Computed values

- Ag3AsO4 (space group P-43n, no. 218): SevenNet-0 (machine-learned potential) formation energy -0.66 eV per atom; vs experimental value: formation enthalpy = -634.29 kJ/mol (298.15 K)
- NbTaO5 (space group P2_1/m, no. 11), (010) surface plane, 3.8-Å-thick slab: DFT-PBE calculated band-gap energy 2.80 eV
- FeNi3, (111) film, approximately 8 Å thick, with Pt on the outermost Ni sites: optB88-vdW magnetization M 1.04 μB per atom
- InScY2N4 (space group C2/m, no. 12), (010) surface plane, 5.0-Å-thick slab: r²SCAN+D3(BJ)-ATM electron affinity 3.05 eV
- LiAlF4, (110) film, about 9 Å thick, with H for the outermost F: DFT-r2SCAN electron affinity 1.61 eV
- Sn8AuPt, (010) film, roughly 12 angstroms thick, using the ordered phase's crystallographic axes: DFT-PBE work function Φ 4.02 eV
- CdZnMg4O6 (space group Cm, no. 8): SevenNet-l3i5 (machine-learned potential) bulk modulus B0 111 GPa
- TiZrBa2O6 (space group Fm-3m, no. 225), V_Ba^0 defect, supercell size: 30 atoms: DFT-PBEsol (remark: doubtful: the moment doesn't fit the electron count, so bands are partly filled on this k-mesh) calculated max. energy gap near EF 2.457 eV, calculated occupied-unoccupied gap 0.000 eV; vs experimental value: undoped TiZrBa2O6 (alloy, Pm-3m): band gap = 3.3 eV (diffuse reflectance)
- Al2SbAs (space group P-4m2): PBE+D3 calculated band-gap energy 0.70 eV
- delta-TiH2, (111) surface plane, 12.8-Å-thick slab: DFT-PBEsol work function Φ 4.25 eV
- Co2Ge (space group Pnma, no. 62), (010) surface plane, 3.8-Å-thick slab: DFT-PBEsol work function Φ 4.63 eV
- HfMoSi (space group Pnma), (010) surface, 5.2 Å film: DFT-PBEsol average DOS within approximately ±0.2 eV of the Fermi level 0.924 states/eV per atom